Calculated properties

TASK predicts that L21 MnCo2Ge has a DOS within ~0.2 eV of EF of 0.434 states/eV per atom, an average electron speed at the Fermi level of 4.637 10⁵ m/s, a spin polarization near EF of 8.55 % and a largest atomic spin magnetic moment of 3.526 μB. As measured, it has an ordered moment of 3.25 μB (for Mn, XMCD).
r2SCAN gives RuSn2 in P4/mmm, #123 a c13 of 54.43 GPa, a c33 of 241.7 GPa, a c44 of 42.25 GPa, a Hill-averaged Poisson ratio of 0.290, a polycrystalline longitudinal sound velocity of 4.459 km/s and a polycrystalline transverse sound velocity of 2.425 km/s.
PBEsol gives ordered Hf0.5Zr0.5SnS4 in C2/m, #12 (-1.2% (001) biaxial strain) (remark: doubtful: the gap is so narrow that the bands may be inverted) a CBM effective mass of 0.48 m_0.
mBEEF predicts that MnCu2TeO6 in R3 (remark: doubtful: it includes the strain energy of another functional's geometry) has an enthalpy of formation of -1.11 eV atom⁻¹.
PBEsol gives Al2B4SbAs5 in Cm, #8 a volume per atom of 17.1 Å³/atom.
HSE06+D3 gives C24H12 in P21/c (at 4 GPa) a calculated Eg^dir of 2.986 eV. When C24H12 (P21/c) is measured, the optical gap is 2.8 eV (film, 100 nm, electron energy-loss spectroscopy).
r2SCAN predicts that Pd6NiAu in P4/mmm, #123 (opposite spins on successive (100) layers) (remark: doubtful) has a magnetic moment of 0.00 Bohr magnetons per atom.
LAK gives ordered In0.5Ga0.5Se0.5Te0.5 in P-6m2, #187 (remark: doubtful: it includes the strain energy of another functional's geometry) an enthalpy of formation of -0.50 eV atom⁻¹.
rev-vdW-DF2 predicts that Nb3MoSe2Te6 in P3m1, #156 (-1% [1-100] uniaxial strain) has a calculated energy band gap of 0.00 eV.
PBEsol gives SmCo3B2 in P6/mmm, #191 a volume per atom of 10.6 Å³/atom. Measurements on SmCo3B2 (P6/mmm) find a volume of 11.29 Å³/atom (diffraction).
EAM (force field) predicts that TaPt3 in Pm-3m has a volume per atom of 15.8 Å³/atom. In the lab, TaPt3 (Pmmn) shows a volume of 15.39 Å³/atom (diffraction).
r2SCAN gives distrontium cuprate in Immm, #71 (+3% (100) biaxial strain) a volume per atom of 15.2 Å³/atom. Experimentally, unstrained Sr2CuO3 (Immm) has a volume of 14.54 Å³/atom (diffraction).
r2SCAN predicts that MnFe2MgN in P4/mmm, #123 (remark: doubtful: it relaxed to a cell whose proportions differ from the given one's by over 8%; without LO-TO splitting) has a maximum zone-center phonon frequency (no LO-TO splitting) of 655 cm-1.
HSE06 gives CuTa2W5 in Pm (on the lattice of TiTa2W5) a DOS within ~0.2 eV of EF of 0.455 states/eV per atom.
WC gives Mn2NiZnC in P4/mmm (spins parallel) a magnetic moment of 0.81 Bohr magnetons per atom.
r2SCAN predicts that MnInGe in I4mm, #107 has a DOS within ~0.2 eV of EF of 0.585 states/eV per atom, an average electron speed at the Fermi level of 6.508 10⁵ m/s, a spin polarization near EF of -45.95 % and a largest atomic spin magnetic moment of 3.563 μB.
vdW-DF-cx gives Sr3Ag2Zn2P4 in P-3m1 (-1.2% biaxial strain in the (10-10) plane) a DOS within ~0.4 eV of EF of 0.081 states/eV per atom.
PBEsol predicts that purple plague (AuAl2) (+2% [110] uniaxial strain) has a DOS within ~0.2 eV of EF of 0.304 states/eV per atom, an average electron speed at the Fermi level of 10.74 10⁵ m/s, a strain energy of 2.137 meV per atom and an axial stress under uniaxial loading (tensile positive) of 2.173 GPa.
HSE06 gives ordered AlP0.375Sb0.625 in P3m1, #156 (remark: doubtful: it includes the strain energy of another functional's geometry) an enthalpy of formation of -0.36 eV atom⁻¹.
PBEsol gives WTiSi2 in Pmn21, #31 (-2.4% (010) biaxial strain) a DOS within ~0.2 eV of EF of 0.598 states/eV per atom, a strain energy of 17.92 meV per atom and a mean in-plane normal stress in the tension-positive convention of -8.228 GPa.
PBEsol gives GdTlSe2 in R-3m a volume per atom of 28.3 Å³/atom.
r²SCAN+rVV10 predicts that ZrSeTe in P3m1, #156 (+2.4% (0001) biaxial strain) has a DOS within ~0.2 eV of EF of 0.172 states/eV per atom, a strain energy of 8.780 meV per atom and a mean in-plane normal stress in the tension-positive convention of 2.217 GPa.
DD-RSH-CAM gives C6H13ClN2 in Cmc21, #36 (under 3 GPa pressure) a calculated energy band gap of 8.42 eV.
SOGGA gives Ag2CuAl2 in C2/m a calculated energy band gap of 0.00 eV.